| Compound | Symmetry | lab value | Theory | K_0 [GPa] |
|---|---|---|---|---|
| orthorhombic lithium titanium oxide (Li2TiO3) | Cmc21 | - | r²SCAN+U | 70 |
| tetragonal niobium molybdenum selenide (Nb2MoSe) | P42/nbc | - | r2SCAN meta-GGA | 195 |
| Ti3Ge | Cmcm | - | r2SCAN meta-GGA | 131 |
| Zr5N4 | P-3m1 | - | r²SCAN+D4 | 220 |
| tuite (Ca3(PO4)2) | - | bulk modulus 100.2 GPa (powder, 300 K, synchrotron XRD in diamond-anvil cell to 40 GPa) | r2SCAN meta-GGA | 113 |
| tetragonal Rb2Li2Mg3H4F6 | I4/mmm | - | r²SCAN+rVV10 | 61 |
| In4Ge4Si4AsP3 | P21 | - | r²SCAN+rVV10 | 74 |
| CuReO4 | P3121 | CuReO4 (I41cd): bulk modulus 26 GPa (295 K, synchrotron X-ray diffraction in a diamond anvil cell with helium) | r²SCAN+U | 7 |
| rhombohedral thallium scandium selenide (TlScSe2) | R-3m | - | r²SCAN+rVV10 | 51 |
| monoclinic calcium vanadium oxide (CaV4O11) | C2/m | - | r2SCAN meta-GGA | 33 |
| mitrofanovite Pt3Te4 | - | - | r²SCAN+rVV10 | 65 |
| Mg3GeSbN5 | P21 | - | r²SCAN+rVV10 | 140 |
| InGaSe3 | Cc | - | r²SCAN+rVV10 | 34 |
| orthorhombic Cr9C7N2 | Immm | - | r2SCAN meta-GGA | 257 |
| tetragonal intermetallic MnNi2Al3 | P4/mmm | - | r2SCAN meta-GGA | 131 |
| orthorhombic zinc zirconium titanium nitride (Zn2ZrTiN4) | Pmc21 | - | r2SCAN meta-GGA | 159 |
| GaB4N5 | P3 | - | r2SCAN meta-GGA | 311 |
| rhombohedral NaSi3As | R3m | - | r2SCAN meta-GGA | 50 |
| orthorhombic CaDy2Ta2WN6 | Cmcm | - | r2SCAN meta-GGA | 260 |
| orthorhombic intermetallic Ba2Au3Zn | Fmmm | - | r2SCAN meta-GGA | 47 |
| trigonal intermetallic Ga2Al5 | P-3m1 | - | r2SCAN meta-GGA | 84 |
| monoclinic Cs4AgCdSnSb | Cm | - | r²SCAN+rVV10 | 15 |
| Zr3Cu5ZnIn | R3m | - | r2SCAN meta-GGA | 130 |
| fülöppite Pb3Sb8S15 | - | - | r²SCAN+rVV10 | 27 |